| Crystal | Space group | Case | Functional | Result | lab value |
|---|---|---|---|---|---|
| orthorhombic Pt2ScSi | Pnma | - | r2SCAN | cell volume per atom 16 Å3/atom | - |
| orthorhombic Ga3LaSr | Cmcm | - | r2SCAN | enthalpy of formation -0.7 eV/atom | - |
| tetragonal HgMgSi2As4 | I-4 | - | r²SCAN, quasi-harmonic to first order | coefficient of linear thermal expansion parallel to c at 300 K from DFT with the r2SCAN functional 0.1 ppm/°C | - |
| tetragonal Bi5InNa2 | I4/mmm | - | r²SCAN+rVV10 | enthalpy of formation -0.1 eV/atom | - |
| Ca2MnTiO5 | Ima2 | - | r²SCAN+U | net spin moment 0.0 μB per atom | - |
| orthorhombic BiSr2O4 | Pbam | - | r2SCAN | bulk modulus B_0 99 GPa | - |
| YbRu | Pm-3m | - | r2SCAN | rigidity modulus 48 GPa; elastic modulus 127 GPa | - |
| FeAlTeO6 | P-31c | - | r²SCAN+U | bulk modulus B_0 192 GPa | - |
| La2ZnO4 | Cmce | - | HSE06 | theoretical E_g 3.5 eV | - |
| orthorhombic BiLa3O7 | Cmcm | - | r²SCANh | low-frequency dielectric constant 21 | - |
| wolframite TaInO4 | P2/c | - | HSE06 | theoretical lowest direct bandgap 5.50 eV; theoretical energy gap including spin-orbit interaction 5.32 eV | - |
| orthorhombic Pb3La7O2 | Cmmm | - | the bands' velocities (r²SCAN, with PBEsol's spin-orbit correction) | ω_p (r2SCAN + SOC correction, if any) 3.02 eV | - |
| orthorhombic ordered Hf0.125Zr0.875(032) surface | Immm | - | r2SCAN | surface energy 2.1 J m-2 | - |
| Sr5Nb4O15 | P-3m1 | - | HSE06 | cell volume per atom 13 Å3/atom | Sr5Nb4O15 (P-3c1): volume = 13.30 Å³/atom (293 K, diffraction) |
| orthorhombic Ti3Y2O9 | Pna2_1 | - | HSE06 | theoretical E_g 3.9 eV | - |
| rhombohedral NiMgLa2O6 | R-3 | temperature: 300, mass of: La, mass: 40.0 | Boltzmann equation in r²SCAN+U, with La's mass set to 40 | average lattice thermal conductivity at 300 K (BTE, r2SCAN+U) with the atomic mass of one element changed 4.03 W m-1 K-1; largest eigenvalue of the κ_l tensor at 300 K (Peierls–Boltzmann equation, r2SCAN+U, mass of one species rescaled) 4.55 W m-1 K-1; lattice thermal conductivity along the least conductive direction at 300 K (BTE, r2SCAN+U, atomic mass of one element modified) 3.77 W m-1 K-1; ratio of highest to lowest directional lattice thermal conductivity at 300 K from the Boltzmann transport equation with r2SCAN+U and a modified atomic mass for one element 1.21; r2SCAN+U BTE mean phonon thermal conductivity κ_ph at 300 K with no isotope disorder and the mass of one element substituted 4.05 W m-1 K-1; mean relative phonon linewidth at 300 K (BTE, r2SCAN+U, one element's mass changed) 2.40 % | - |